Within PBEsol, CrSi [P63/mmc] (FM ordering) (remark: doubtful: it includes the strain energy of another functional's geometry) is found to have a formation energy of 0.51 eV atom⁻¹. In the lab, CrSi (P213) shows a formation enthalpy of -53.3 kJ/mol (298 K, Knudsen effusion mass spectrometry).
Ce2YScO6 [P3m1] (under 4 GPa) was studied in PBEsol, where its net magnetic moment μ equals 0.20 μB/atom.
Within PBEsol, rock-salt CuCl is found to have a volume per atom of 15.7 Å3/atom. In experiments on CuCl (P63mc), the volume is 21.25 Å³/atom (diffraction).
TaVO5 [Pm] was studied in PBE+U, where its theoretical band gap equals 1.01 eV.
Within LDA, MnS [P63/mmc] (under 10 GPa) is found to have a net magnetic moment μ of 0.00 μB/atom.
fresnoite-type Ba2VSi2O8 was studied in PBE+U, where its volume per atom equals 15.1 Å3/atom. As measured, Ba2VSi2O8 (P4bm) has a volume of 14.53 Å³/atom (diffraction).
Within rSCAN, Pt2Si [P63/mmc] (using the Ni2Si cell parameters) is found to have a theoretical band gap of 0.00 eV.
Within PBE, Co3Mn2S2 [R-3m] (-1.5% biaxial strain in the (0001) plane) is found to have a DOS within ~0.2 eV of EF of 0.779 states/eV per atom, a spin polarization near the Fermi level of 64.13 % and a largest on-site spin moment of 3.523 μB.